Simulation summary

La2LuAlO6 in R-3
functional: r²SCAN
remark: doubtful: it includes the strain energy of another functional's geometry
E_f: -3.7 eV atom⁻¹

MnCoSb2As2 in Pm, sheared by +5.4% between the [010] and [001] axes
functional: GGA-PBE
net magnetization: 0.3 μB per atom

2H-gallium antimonide
functional: PET-MAD-S 1.6+D3(BJ) (machine-learned potential)
bulk modulus B0: 52 GPa
measured: GaSb (F-43m): bulk modulus = 56.4 GPa (single crystal, 298 K, from single-crystal elastic constants)

Ga3V3N8 in P-6
functional: PET-OMat-S (machine-learned potential)
E_f: -0.5 eV atom⁻¹

Ba2ZrHfO6 in Fm-3m
functional: HSE
computed Eg^dir: 4.897 eV

iron palladium (FePd) in R-3m, NSP calculation
functional: GGA-PBE
volume per atom: 13 Å³/atom

GaAlSb2 in P-4m2
functional: HSE06@PBE
computed Eg: 0.9 eV

SrPbZr2O6 in I-42m
functional: SevenNet-l3i5 (machine-learned potential)
minimum optical phonon frequency ω_min at the Γ point (imaginary modes negative): -96.77 1/cm

Ga3P2Sb in Imm2
functional: GGA-PBE
computed Eg: 0.4 eV
measured: Ga3P2Sb (alloy, F-43m): band gap = 1.7 eV (film, spectroscopic ellipsometry)

OsMnO4 in Cmmm
functional: GGA-PBEsol
theoretical density: 8.692 g/cc
mean distance to the closest neighbouring atom: 1.894 Å
unit-cell edge length a: 6.382 Å
lattice parameter b: 6.613 Å
cell parameter along the c axis: 2.799 Å
average distance from the Os site to its 6 nearest neighbors: 1.971 Å

NaSb in P4/mmm
functional: PET-OMat-S (machine-learned potential)
remark: without LO-TO splitting
top zone-centre optical mode: 172 1/cm

cubic hafnium oxide in Fm-3m
functional: vdW-DF-C09
volume per atom: 11 Å³/atom
measured: volume = 11.15 Å³/atom (diffraction)

Li4Ti2PbSiO10 in P-4m2
functional: SevenNet-l3i5 (machine-learned potential)
minimum optical phonon frequency ω_min at the Γ point (imaginary modes negative): -107.1 1/cm

GeSi in Fm-3m
functional: GFN1-xTB (tight binding)
volume per atom: 18 Å³/atom

Ga3PAs2 in P3m1, (0001) in-plane biaxial strain of +0.75%
functional: GW (G0W0@PBEsol)
remark: doubtful: the k-mesh, or the interpolation on it, may be too coarse
computed Eg: 1.1 eV

Ba2ZrSnO6 in P4/mmm, uniaxial strain ε = -1% along [001]
functional: GGA-PBE
electron effective mass m*: 0.32 mₑ

spinel MgRh2O4 in Fd-3m, +1% biaxial strain in the (111) plane
functional: GGA-PBEsol
remark: doubtful
directional harmonic mean hole mass ⟨1/mh*⟩⁻¹: 2.909 mₑ

tetragonal PbTiO3 in P4mm, +0.5% biaxial strain in the (001) plane
functional: PBE0
computed Eg^dir: 4.658 eV

TiCu in P-6m2, at p = 3 GPa
functional: r²SCAN
DOS within ~0.2 eV of EF: 1.053 states/eV per atom
average Fermi velocity: 3.006 10⁵ m/s

Ba2BiSbS6 in Fm-3m
functional: DFT-LDA
unit-cell edge length a: 10.15 Å
theoretical density: 5.062 g/cc
mean distance to the closest neighbouring atom: 2.708 Å

Sr2ZrRuO6 in I4/m, (001) in-plane biaxial strain of -4.5%
functional: HSE
remark: doubtful: the run may have ended in a false, metastable or unconverged electronic or spin state
largest on-site spin moment: 1.502 Bohr magnetons

Sc3TiAl2O9 in P4/mmm
functional: DFT-LDA
remark: doubtful: it includes the strain energy of another functional's geometry
E_f: -3.2 eV atom⁻¹

KScHf2O6 in Pmm2
functional: MACE-MPA-0 (machine-learned potential)
minimum optical phonon frequency ω_min at the Γ point (imaginary modes negative): 63.06 1/cm

Ag3Cl2Br in I4/mmm
functional: GGA-PBE
elastic stiffness constant C13: 30.34 GPa
elastic stiffness constant C33: 62.65 GPa
elastic stiffness constant C44: 3.38 GPa
ν_VRH: 0.423
polycrystalline longitudinal elastic wave velocity vl: 2.955 km/s
transverse sound velocity vt of the polycrystalline aggregate: 1.081 km/s

WSe2, sheet
functional: WC
directional harmonic mean hole mass ⟨1/mh*⟩⁻¹: 0.438 mₑ

ZrCrN2 in P-6m2
functional: MACE-MPA-0 (machine-learned potential)
bulk modulus B0: 202 GPa

RuCo in Pm-3m
functional: WC
net magnetization: 0.8 μB per atom

Pt3Ge in Pm-3m, on the lattice of Pt3Sn
functional: r²SCAN
DOS within ~0.2 eV of EF: 0.386 states/eV per atom
average Fermi velocity: 3.100 10⁵ m/s
Voigt–Reuss–Hill shear modulus: 33.55 GPa
E_Hill: 93.86 GPa
elastic stiffness constant C11: 198.0 GPa
elastic stiffness constant C12: 132.5 GPa

Ba3HfZr2O9 in P4/mmm
functional: GGA-PBE
electron effective mass m*: 0.53 mₑ

HfZrTi2O8 in Cmm2
functional: GGA-PBE
minimum optical phonon frequency ω_min at the Γ point (imaginary modes negative): -78.29 1/cm
mean clamped-ion dielectric constant: 6.203
directionally averaged long-wavelength refractive index: 2.491

rutile manganese(II) fluoride
functional: GGA-PBEsol
largest on-site spin moment: 4.517 Bohr magnetons
measured: ordered moment = 5 μB (rutile, for Mn)

gallium nitride (GaN)
functional: HSE
computed Eg^dir: 2.942 eV
measured: band gap = 3.44 eV (hexagonal, 298 K)